formula	symmetry	system	theory	remark	result	experiment
Mo4N3	Cmmm	-	PBEsol	-	mean atomic volume 11 Å3/atom	-
cubic YCu₂Pb	Fm3̄m, cubic	-	LDA	-	mean atomic volume 18 Å3/atom	-
AgAlO2	P63/mmc	+2% uniaxial strain along [0001]	PBEsol+D3(BJ)	-	mean atomic volume 11 Å3/atom	unstrained AgAlO2 (P63/mmc): volume = 11.09 Å³/atom (diffraction)
Mg2Zn4S3Se3	P2/m	-	EV93	doubtful: the gap is so narrow that the bands may be inverted	hole effective mass m_h* harmonically averaged over directions 0.444 m₀	-